Computed values

Rh₂LiSi₂ (P4/mbm) by r2SCAN+rVV10 → density of states within about 0.2 eV of the Fermi energy 0.213 states/eV per atom
ordered Ba₀.₅Ca₀.₅AgAs₀.₅P₀.₅ (C2/m) by PET-MAD-S 1.6 (machine-learned potential) → bulk modulus 56 GPa
ordered Sn₂.₅Ge₀.₅Si₂C (Cm), biaxially strained by +1% in the (001) plane by HSEsol → strain energy 2.701 meV atom⁻¹, direction-averaged in-plane stress σip (positive for tension) 2.008 GPa
ScInSb₂Se₂Te₄ (Pm) by BEEF-vdW → density of states within about 0.2 eV of the Fermi energy 0.094 states/eV per atom
CdAsSe₃ (R3̄) by rVV10 → shear modulus (VRH average) 14.22 GPa, Hill-averaged Young's modulus 36.96 GPa, C11 72.47 GPa, C12 29.79 GPa, C13 15.75 GPa
BeZn₃O₄ (P4̄m2) by MACE-MPA-0+D3(BJ) (machine-learned potential) → heat of formation -1.82 eV/atom
Al₂Ge₄O₁₁ (P1̄) by r2SCAN+D3(BJ) → electron band mass 0.44 m_0
InGa3TeSeS2 (Cm) by rVV10 → heat of formation -0.53 eV/atom
LaIBr2 (Cmc21), +1% uniaxial strain along [100] by rVV10 → lowest optical phonon frequency at Γ (imaginary shown as negative) 47.39 cm^-1
ordered Mg₀.₅Cd₀.₅PtO₃ (R3), keeping the MgZnPt₂O₆ lattice by AM05 (remark: doubtful) → average high-frequency dielectric constant 10.39, mean long-wavelength refractive index 3.224
CdGa₄P₄Te (R3m) by HSE06 → theoretical Eg^dir 0.735 eV
CsIO₃ (R3m) by HSE06 → atomic volume 21.1 Å3/atom [observed: volume 20.37 Å³/atom (296 K, diffraction)]
CsTl₂TaO₄ (Cm) by PBEsol → electron band mass 0.85 m_0
CoNiO3 (R-3) by LDA → density of states within about 0.2 eV of the Fermi energy 0.582 states/eV per atom, spin polarization near the Fermi level 40.05 %, highest spin moment of any atom 0.663 μB
Mg2Si2PSbAs2 (C2) by r2SCAN → lowest optical phonon frequency at Γ (imaginary shown as negative) 79.53 cm^-1
Zn₃Al (C2/m), biaxially strained by +1% in the (010) plane by HSE06 → theoretical Eg 0.00 eV
K₂InBiCl₆ (R3), sheared by +3.38% between the [112̄0] and [0001] axes by PBEsol → lowest optical phonon frequency at Γ (imaginary shown as negative) 49.78 cm^-1, average high-frequency dielectric constant 3.821, mean long-wavelength refractive index 1.955
TaAl₂ (P4/nmm) by PBEsol → atomic volume 17.3 Å3/atom
Li₃Tl (Fm3̄m), P = 3 GPa by LDA → lowest optical phonon frequency at Γ (imaginary shown as negative) 224.4 cm^-1
KBa₂SbO (P4/mmm) by PBEsol → shear modulus (VRH average) 27.21 GPa, Hill-averaged Young's modulus 66.68 GPa, C11 78.23 GPa, C12 29.78 GPa, C13 17.42 GPa
NiLuZn (P6̄2m) by HSE06 → heat of formation -0.27 eV/atom
InGa2P2Bi (Cm) by PBEsol → bulk modulus 61 GPa
Sc2NiAl8 (P4/mmm) by HSEsol → atomic volume 16.2 Å3/atom
CsKAgSb (P21/m) by BEEF-vdW (remark: without LO-TO splitting) → highest-frequency Γ mode without LO–TO splitting 170 cm^-1
BaCu2SiTe3Se (Cm) by PBEsol → hole conductivity effective mass (directional harmonic mean) 0.459 m_0
Co2AgAl2 (C2/m) by HSEsol → theoretical Eg 0.00 eV
LiRuF₆ (R3̄) by TASK → theoretical Eg 2.16 eV
hexagonal-diamond Ge, sheared by +4.5% between the [0001] and [112̄0] axes by HSE06 → theoretical Eg 0.21 eV
Ag₂GeTe₂S (Cmc2₁) by HSE06 → atomic volume 28.2 Å3/atom
ordered Cd₀.₂Zn₀.₈Se₀.₄Te₀.₆ (R3m), -2% axial strain in the [11̄00] direction by HISS+SOC → atomic volume 27.0 Å3/atom
SrMgAu₂Ga₂ (P3̄m1) by PBEsol → heat of formation -0.61 eV/atom
ordered In₁.₅Al₀.₅NSb (Cm) by PET-OMAD-S (machine-learned potential) → Debye temperature ΘD from the average sound velocity 236.7 K